When LiMn11Ge11O32(CO4) (space group P1) is calculated with HSE06, the computed band gap Eg is 1.87 eV.
When BaSnN2 (space group R-3m, No. 166) is calculated with HSE06, the computed band gap Eg is 1.79 eV.
We ran r2SCAN on Li17Zn15N16 (space group I-43m, No. 217) and found that its computed band gap Eg is 0.00 eV.
We ran HSE06 on Li2CdAl4Te8 (space group C2, No. 5) and found that its computed band gap Eg is 2.42 eV.
When Sr2Ca3Si2N6 (space group C2/c, No. 15) is calculated with DD-r2SCANH with spin-orbit coupling, the computed band gap Eg is 3.65 eV.
We ran r2SCAN on Li2HfAl (space group F-43m) and found that its computed band gap Eg is 0.00 eV.
We ran r2SCAN on RhTaO4 (space group P2, No. 3) and found that its computed band gap Eg is 1.44 eV.
When VF5 (space group P-4, No. 81) is calculated with HSE06, the computed band gap Eg is 4.88 eV.
We ran r2SCAN on K2Si4O9 (space group P-1, No. 2) and found that its computed band gap Eg is 4.99 eV.
We ran r2SCAN on Sc3B5Sb (space group P-6m2, No. 187) and found that its computed band gap Eg is 0.00 eV.
We ran HSE06 on CeTbSe3 (space group Pnma, No. 62) (remark: 4f levels left out) and found that its computed band gap Eg is 1.06 eV.
When GeO2 (space group Cm) is calculated with HSE06, the computed band gap Eg is 3.05 eV. When GeO2 (rutile, P42/mnm) is measured, the band gap is 4.68 eV (10 K, optical absorption).
When NaSbSe2 (space group P21/c, No. 14) is calculated with DD-r2SCANH with spin-orbit coupling, the computed band gap Eg is 1.37 eV. As measured, NaSbSe2 (Fm-3m) has a band gap of 1.3 eV (298 K, approximate).
We ran HSE06 on BeCN2 (space group Pbcm, No. 57) and found that its computed band gap Eg is 2.63 eV.
When Cu15Cd8InSi8Te8S24 (space group P1, No. 1) is calculated with r2SCANh, the computed band gap Eg is 1.43 eV.
We ran HSE06 on Hf2ZrO6 (space group P-31m) and found that its computed band gap Eg is 5.12 eV.
When Ba2AgAsSe (space group P63/mmc) is calculated with HSE06, the computed band gap Eg is 1.11 eV.
We ran HSE06 on Ca7BeNb8F48 (space group P1, No. 1) and found that its computed band gap Eg is 1.55 eV.
We ran r2SCANh on Be15In2Ge15N32 (space group P1, No. 1) and found that its computed band gap Eg is 4.25 eV.
When Ca3SbN (space group P63/mmc) is calculated with r2SCAN, the computed band gap Eg is 1.16 eV.
When Cu3ZnInSnO6 (space group P-6c2, No. 188) is calculated with HSE06, the computed band gap Eg is 1.83 eV.
We ran r2SCAN on HgZn2Be3Te6 (space group Pmc21, No. 26) and found that its computed band gap Eg is 1.36 eV.
When Sr3Ca2As3 (space group P63/mcm, No. 193) is calculated with r2SCANh, the computed band gap Eg is 0.28 eV.
When ZrCuSiAs-type LaZnAsO (space group P4/nmm, No. 129) is calculated with HSE06, the computed band gap Eg is 1.29 eV. As measured, it has a band gap of 1.5 eV (tetragonal ZrCuSiAs-type, quoted from earlier work).